DFT results

r2SCAN meta-GGA gives tetragonal Pb2FeNbO6 (P4/mmm) a magnetic moment of 0.48 μB per atom.

DFT (PBEsol) predicts that Sr2CuCoO6 (P4/mmm) (+2% uniaxial strain along [100]) has a magnetic moment of 0.31 μB per atom.

HSE06 hybrid DFT gives rhombohedral ScBiFe2O6 (R3) (in the ferromagnetic phase) a magnetic moment of 1.00 μB per atom.

DFT-LDA gives tetragonal CrHfCN (P4/mmm) a magnetic moment of 0.46 μB per atom.

In experiments on Ni3Al (Pm-3m), the saturation moment per atom is 0.0563 μB (magnetization measurement). DFT (PBEsol) gives gamma′-Ni3Al (Pm-3m) a magnetic moment of 0.17 μB per atom.

SCAN predicts that CrTiCN (R3m) (on the lattice of VTiCN) has a magnetic moment of 0.61 μB per atom.

DFT (PBEsol) gives rhombohedral Mn2CoPdSb2 (R3m) a magnetic moment of 1.21 μB per atom.

DFT (PBEsol) predicts that tetragonal Ba2HfRuO6 (P4/mmm) (-1.6% equibiaxial strain in (001)) (remark: not the ground state) has a magnetic moment of 0.11 μB per atom.

HSEsol gives tetragonal Li2FeTe2 (P-4m2) (remark: not the ground state) a magnetic moment of 0.80 μB per atom.

DFT (PBEsol) gives orthorhombic Fe2Co3Au3 (Pmmm) a magnetic moment of 1.37 μB per atom.

DFT (PBE) predicts that tetragonal FeCo2Pd (P4mm) (+3.6% equibiaxial strain in (110)) has a magnetic moment of 1.62 μB per atom.

r2SCAN meta-GGA gives CoCu (Cm) a magnetic moment of 0.90 μB per atom.

DFT (PBE) gives monoclinic Fe8Co5Ni3 (P2/m) (-1.6% equibiaxial strain in (001)) a magnetic moment of 2.03 μB per atom.

RPBE gives monoclinic Co3NiCu2 (Cm) (-1% uniaxial deformation along [010]) a magnetic moment of 0.94 μB per atom.

r2SCAN meta-GGA predicts that cubic TlFeGeO4 (P213) has a magnetic moment of 0.00 μB per atom.

vdW-DF-cx gives rhombohedral NaLa2FeO6 (R-3) a magnetic moment of 0.30 μB per atom.

In experiments on Ni0.5Pt0.5 (alloy, Fm-3m), the saturation moment per atom is 0.22 μB (average moment per atom). DFT (PBEsol) gives hexagonal NiPt (P-6m2) a magnetic moment of 0.54 μB per atom.

LAK gives orthorhombic CrNiF4 (Cmmm) (remark: not the ground state) a magnetic moment of 0.67 μB per atom.

In experiments on unstrained Fe (bcc, Im-3m), the saturation moment per atom is 2.2 μB (0 K). DFT (PBE) gives Fe (Fm-3m) (+4.5% biaxial strain in the (110) plane) a magnetic moment of 2.60 μB per atom.

AM05 gives hexagonal CoNi4Cu5 (P-6m2) ((0001) in-plane biaxial strain of +3%, no out-of-plane cell relaxation) a magnetic moment of 0.19 μB per atom.

PBE+U predicts that rhombohedral Rb2LiFeF6 (R-3m) has a magnetic moment of 0.50 μB per atom.

HSEsol predicts that monoclinic MnBr2 (C2/m) (+0.8% equibiaxial strain in (001)) has a magnetic moment of 0.00 μB per atom.

DFT (PBE) gives orthorhombic Zr3Fe3SnSi5 (Immm) a magnetic moment of 0.00 μB per atom.

revTPSS gives HfVO4 (P-4m2) a magnetic moment of 0.17 μB per atom.

DFT (PBE) gives tetragonal Fe4Co4CN (P4/mmm) a magnetic moment of 1.32 μB per atom.

Measurements on unstrained Fe0.625Ni0.375 (alloy) find a saturation moment per atom of 1.914 μB (2 K, mean moment, mainly fcc). DFT-LDA predicts that orthorhombic Fe5Ni3 (Cmmm) (+1.2% equibiaxial strain in (100)) (remark: doubtful) has a magnetic moment of 1.06 μB per atom.

r2SCAN meta-GGA gives tetragonal GdLaSi4 (I-4m2) a magnetic moment of 1.17 μB per atom.

HSE03 gives monoclinic CaMnTe2 (C2/m) (-2.25% uniaxial deformation along [010]) a magnetic moment of 0.00 μB per atom.

DFT (PBEsol) predicts that tetragonal Ca2CrNiO6 (P4/mmm) has a magnetic moment of 0.08 μB per atom.

HSE06 hybrid DFT predicts that NbCrN2 (P4/mmm) (-1.5% uniaxial strain along [100]) has a magnetic moment of 0.59 μB per atom.

rev-vdW-DF2 gives trigonal WVSeTe3 (P3m1) a magnetic moment of 0.14 μB per atom.

PBE+U predicts that a freestanding sheet of CuNiO4 has a magnetic moment of 0.17 μB per atom.